First-principles data

Crystal; Symmetry; System; Theory; Remark; Volume [Å³ per atom]; experiment
rhombohedral AuLaO2; R-3m; +1.5% biaxial strain in the (0001) plane; N12; -; 19.3; -
tetragonal CuBa4LiC2O10; I-42m; -0.75% uniaxial strain along [100]; PET-OMAD-S+D3(BJ) (machine-learned potential); -; 13.4; -
tetragonal CGSe; P-4m2; -; DFT (LDA); -; 21.5; CuGaSe2 (I-42d): volume 21.76 Å³/atom (293 K, diffraction)
hexagonal ZnCdRb2Sb2; P-6m2; -; LAK; -; 37.7; -
cubic aluminum orthoarsenate; F-43m; -; DFT-PBEsol; doubtful: two programs disagree under PBEsol; 20.3; AlAsO4 (P3121): volume 13.63 Å³/atom (293 K, diffraction)
orthorhombic Be2C3; Pnnm; -; DFT-r2SCAN; -; 8.2; -
monoclinic Zn3BeSe4; Pm; +2.4% biaxial strain in the (010) plane; DFT-PBEsol; -; 21.6; -
rhombohedral In4NAs3; R3m; -2.4% biaxial strain in the (0001) plane; DFT-r2SCAN; -; 24.2; -
Ir2CoAl3; P-3m1; -; DFT-r2SCAN; -; 12.8; -
cubic Ti3Te; Pm-3n; -; DFT-r2SCAN; -; 17.4; -
orthorhombic GaAg2Y2; Cmmm; -; r²SCAN+rVV10; -; 21.9; -
CsAgCaH4; I4mm; -; PBEsol+D3(BJ); -; 17.6; -